Calculated properties

| formula | symmetry | theory | volume per atom [Å3/atom] | expt. |
|---|---|---|---|---|
| Ge2CSn3Si2 | Cm | GFN1-xTB (tight binding) | 22.0 | - |
| Co2Mn3 | No. 15 | r²SCAN | 10.1 | - |
| GeSi2Ti3Zr3 | No. 189 | PBEsol | 17.3 | - |
| B2MoNi | No. 11 | PBEsol | 9.1 | - |
| CuAl2-type NiTa2 | No. 140 | EAM (force field) | 15.4 | volume 15.69 Å³/atom (diffraction) |
| Ag3Fe5NiPt | No. 25 | PBEsol | 13.4 | - |
| GeNi4SiSr2 | No. 11 | PET-OMat-S (machine-learned potential) | 18.9 | - |
| Al3As3BiIn | No. 8 | PBEsol | 26.3 | - |